DFT results

CaSnSiO5 in C2/c
functional: GGA-PBE
remark: of the electrons alone, at long wavelengths
refr. index: 1.86
refractive index anisotropy (Δn): 0.0513
experiment: refractive index = 1.784 (malayaite, at 589 nm, single value given for biaxial mineral)

triclinic TlSbS$_{2}$
functional: optB86b-vdW
volume per atom: 26.8 Å^3/atom
experiment: volume = 26.66 Å³/atom (diffraction)

Sn$_{3}$Y$_{5}$ in P6$_{3}$/mcm
functional: PBE0
volume per atom: 28.4 Å^3/atom
experiment: volume = 28.03 Å³/atom (diffraction)

KF in Fm$\bar{3}$m
functional: SCAN
bulk elastic modulus: 37 GPa
experiment: bulk modulus = 30.5 GPa (rocksalt, 293 K)

La2ZrS5 in Pnma
functional: optB86b-vdW
calculated direct gap E$_{g}$^dir: 1.10 eV

AgIO$_{3}$ in Pca2$_{1}$
functional: revTPSS
remark: it relaxed far from the starting structure
calculated direct gap E$_{g}$^dir: 2.39 eV
experiment: band gap = 3.4 eV (approximate value)

InNaO$_{2}$ in R$\bar{3}$m
functional: r²SCAN
calculated electronic band gap: 2.64 eV
experiment: band gap = 3.9 eV (powder)

ThOS in P4/nmm
functional: r²SCANh
a-axis length: 3.971 Å
c lattice constant: 6.764 Å
experiment: a = 3.963, c = 6.747 Å (tetragonal)

FeTbO$_{3}$ in Pnma
functional: r²SCANh
volume per atom: 11.2 Å^3/atom
experiment: volume = 11.39 Å³/atom (diffraction)

rock-salt CaO
functional: PBE0
Debye temperature (Θ$_{D}$): 672 K
experiment: Debye temperature = 673 K (298 K, from elastic constants, sound velocities)

Co2TiSi in Fm-3m
functional: OFR2
formation energy from the elements: -0.71 eV atom⁻¹
experiment: formation enthalpy = -245 kJ/mol (give or take 0.018, at 298 K, by direct synthesis calorimetry)

rock-salt CsH in Fm$\bar{3}$m
functional: r²SCAN+rVV10
atomisation energy per atom: 1.85 eV atom⁻¹
experiment: cohesive energy = 82 kcal/mol

alpha-WCl$_{6}$
functional: B3LYP
remark: it relaxed far from the starting structure
volume per atom: 109.0 Å^3/atom
experiment: volume = 25.50 Å³/atom (diffraction)

Tl$_{3}$PS$_{4}$ in Pnma
functional: BLYP
remark: it relaxed far from the starting structure
volume per atom: 34.5 Å^3/atom
experiment: volume = 26.53 Å³/atom (diffraction)

LaPdBi in F-43m
functional: optB86b-vdW
bulk elastic modulus: 76 GPa

GaCl$_{3}$ in C2/m
functional: vdW-DF3-opt2
volume per atom: 28.3 Å^3/atom
experiment: volume = 29.31 Å³/atom (diffraction)